{"formula": "TaNbO5", "sg": "Pmc21", "case": "-4.5% uniaxial strain along [100]", "xc": "r2SCAN", "mean electron effective mass [m_e]": 0.66}
{"formula": "C₂HfTa", "sg": "P4/mmm, No. 123", "case": "using the TiTaC₂ cell parameters", "xc": "PBE", "mean distance to the nearest neighbour [Å]": 2.204, "mean distance from the Hf site to its 6 nearest neighbours [Å]": 2.207}
{"formula": "AgH₄O₄Sb", "sg": "P2/m, No. 10", "xc": "HSE06@PBE", "calculated band gap [eV]": 2.0}
{"formula": "O₄TaV", "sg": "Cmmm, No. 65", "xc": "PBEsol", "formation energy [eV/atom]": -2.7}
{"formula": "SSeZn₂", "sg": "P4̄m2, No. 115", "xc": "rev-vdW-DF2", "volume [Å³/atom]": 22}
{"formula": "Al₄GaP₅", "sg": "R3m, No. 160", "xc": "TPSS", "remark": "doubtful: it includes the strain energy of another functional's geometry", "formation energy [eV/atom]": -0.6}
{"formula": "BaHfO₆SnSr", "sg": "F4̄3m, No. 216", "xc": "PBE", "mean electron effective mass [m_e]": 0.35}
{"formula": "IrRu", "sg": "P6̄m2, No. 187", "case": "ε_biax = -3.6% in the (0001) plane", "xc": "PBE", "calculated band gap [eV]": 0.0}
{"formula": "clausthalite (PbSe)", "xc": "LDA", "calculated band gap [eV]": 0.2, "experiment": "band gap = 0.27 eV (powder, diffuse reflectance)"}
{"formula": "AuTlSe2", "sg": "I-4m2", "xc": "r2SCAN", "volume [Å³/atom]": 26}
{"formula": "Ba₄Co₃F₁₄", "sg": "P6̄2m, No. 189", "xc": "PBE+U", "lattice constant a [Å]": 7.205, "lattice constant c [Å]": 7.478}
{"formula": "Ti2N2ClBr", "sg": "Pmm2", "xc": "PBE", "remark": "doubtful", "mean electron effective mass [m_e]": 0.33}